Formula, Space group, System, experimental value, Method, Remark, Result
AsBa5P7, "Cm, No. 8", -, -, evGW0@r2SCAN, -, computed lowest direct band-gap energy E_dir 1.826 eV
GeMgO6Sc2, "R-3, No. 148", at the lattice parameters of MgY2GeO6, -, evGW@r2SCAN, -, computed band gap Eg 7.31 eV
PbGaAlTe4, P4/nbm, -, -, PBEsol, -, lowest ω_opt(Γ) (< 0 if imaginary) 15.51 cm^-1
Al2BGa2N5, "R3m, No. 160", -, -, r2SCAN-L, -, mh* (harmonic average over directions) 0.662 m_e
InHgF3, Pm-3m, -, -, LDA, without LO-TO splitting, highest optical phonon frequency at Γ 435 cm^-1
PbSeSnTe, "R3m, No. 160", -, -, r2SCAN, -, formation energy per atom -0.45 eV per atom
germanium ditelluride (GeTe2), "P-3m1, No. 164", at the lattice parameters of PtTe2, -, HSE06, without LO-TO splitting, highest optical phonon frequency at Γ 189 cm^-1
Au3Ba2, "R-3m, No. 166", -, -, r2SCAN, -, formation energy per atom -0.79 eV per atom
MgPd3, "I4/mmm, No. 139", -, -, HSE06, -, computed band gap Eg 0.00 eV
Y3ZrO, Pm-3m, -, -, PET-OMAD-S (machine-learned potential), -, polycrystalline shear modulus in the Voigt-Reuss-Hill approximation 35.71 GPa; Young's modulus E in the Hill approximation 92.59 GPa; C11 102.7 GPa; C12 62.38 GPa; C44 52.40 GPa; Poisson's ratio (Voigt–Reuss–Hill average) 0.296
HfO4Zn2, "C2/m, No. 12", under biaxial strain of +1% in the (010) plane, -, PBEsol, -, volume per atom 12.9 A^3/atom
BaS6Sn2Sr, "Amm2, No. 38", -, -, PBEsol, -, B0 58 GPa
magnesium diiodide (MgI2), "P6_3mc, No. 186", -, "MgI2 (P-3m1): volume = 34.18 Å³/atom (150 K, diffraction)", r2SCAN+D4, -, volume per atom 34.8 A^3/atom
AlAs2Ga2P, "P3m1, No. 156", under biaxial strain of -0.75% in the (0001) plane, -, OFR2, -, computed lowest direct band-gap energy E_dir 1.379 eV
LiPdSiY, "F-43m, No. 216", -, -, PBEsol, doubtful, static dielectric constant ε0 25.5
NbSe4Te, "C2/c, No. 15", -, -, r2SCAN+D3(BJ), -, volume per atom 25.1 A^3/atom
C5GeSi5Sn, "P3m1, No. 156", under biaxial strain of +0.8% in the (0001) plane, -, PBEsol, -, lowest ω_opt(Γ) (< 0 if imaginary) 67.19 cm^-1
BaO6Pb2Sr, "I-42m, No. 121", -, -, HSE06, -, mass per unit volume 8.114 g/cm^3; mean NN distance 2.257 Å; lattice constant a 5.908 Å; c lattice constant 8.623 Å; mean Ba–neighbor distance (8 nearest neighbors) 2.858 Å; mean Sr–neighbor distance (8 nearest neighbors) 2.772 Å
HfN4NbRu2, "P3m1, No. 156", -, -, SevenNet-l3i5 (machine-learned potential), -, lowest ω_opt(Γ) (< 0 if imaginary) -254.8 cm^-1
AlCuIrTi, "F-43m, No. 216", -, -, PBEsol, -, DOS within ~0.2 eV of EF 0.830 states/eV per atom; average electron speed at the Fermi level 2.754 10⁵ m/s; polycrystalline shear modulus in the Voigt-Reuss-Hill approximation 57.33 GPa; Young's modulus E in the Hill approximation 156.7 GPa; C11 223.4 GPa; C12 180.8 GPa
Ba2MnO6Ti, "Fm-3m, No. 225", at the lattice parameters of Ba2ZrMnO6, -, HSE06, without LO-TO splitting, highest optical phonon frequency at Γ 644 cm^-1
Nb3Mo2Ru, P4/mmm, -, -, r2SCAN, -, ρ × λ parallel to the c axis 10.97 10⁻¹⁶ Ω m²
powellite (calcium molybdenum oxide), -, uniaxial strain ∥ [001]: +2%, unstrained CaMoO4 (I41/a): static permittivity = 10.79, r2SCAN, -, static dielectric constant ε0 10.9
Al5N3P2, R3m, -, -, PET-MAD-S 1.6 (machine-learned potential), -, "C44 57.75 GPa; Poisson's ratio (Voigt–Reuss–Hill average) 0.289; theoretical Vickers hardness (Hv, empirical model) 10.05 GPa; aggregate compressional wave velocity VP 8.833 km/s; shear sound speed (polycrystalline) 4.815 km/s; Debye temperature from elastic constants 666.2 K"